Calculated properties

Formula; Symmetry; Case; measured; Theory; Result
cubic perovskite SrTiO3; -; at 4.5 GPa; "SrTiO3 (Pm-3m) at ambient pressure: shear modulus = 115 GPa, Young's modulus = 285 GPa, C11 = 318.1 GPa (single crystal, 293 K, ultrasonic), C44 = 123.6 GPa (single crystal, 293 K, ultrasonic); SrTiO3 (cubic, Pm-3m) at ambient pressure: C12 = 100.64 GPa (single crystal, 298 K)"; rVV10; "VRH shear modulus G 117.8 GPa; Hill Young's modulus E_H 293.9 GPa; elastic stiffness coefficient c11 355.9 GPa; elastic stiffness coefficient c12 112.7 GPa; elastic stiffness coefficient c44 115.4 GPa"
Y2NiRuO6; P21/c; -; -; PBE+U; atomic volume 11.5 Å³/atom
fluorite-type SrF2; -; -; -; GW (G0W0@PBE); calculated bandgap 9.94 eV
Ge4SSe2Te; Pm; biaxially strained by +0.75% in the (001) plane; -; hybrid DFT (HSE06); calculated minimum direct band gap 1.218 eV
NaCl-type CdTe; -; -; -; PBE+D3(BJ); "near-Fermi-level density of states (DOS, window half-width ≈ 0.2 eV) 0.438 states/eV per atom; average Fermi velocity 5.706 10⁵ m/s"
Ag2Cu7Sn2Sb; P3m1; -; -; DFT (PBE); "lattice parameter a 4.485 angstrom; lattice parameter c 10.98 angstrom; density 8.853 g/cm³; mean nearest-neighbour distance 2.674 angstrom"
ZnCdGa4O8; F-43m; -; -; WC; m_h* (harmonic average over directions) 2.005 m0
Ga3AlPAs3; R3m; biaxially strained by +1% in the (0001) plane; -; DFT (PBEsol); electron band mass 0.06 m0
TiSiO4; P2; (100) in-plane biaxial strain of +3%, no out-of-plane cell relaxation; -; DFT (PBEsol); "E(ε) − E(0) 3.299 meV/atom; average of the two in-plane principal stresses (tension taken as positive) 1.930 GPa"
Zr2S3Se; -; sheet, at the lattice parameters of Mo2S3Se; -; DFT-LDA; near-Fermi-level density of states (DOS, window half-width ≈ 0.2 eV) 0.389 states/eV per atom
W3MoSe8; P-6m2; -; -; r2SCAN+rVV10; "elastic stiffness coefficient c33 47.52 GPa; elastic stiffness coefficient c44 15.92 GPa"
ZnSiN2; R3m; -; -; PET-OMat-S (machine-learned potential); compression modulus 161 GPa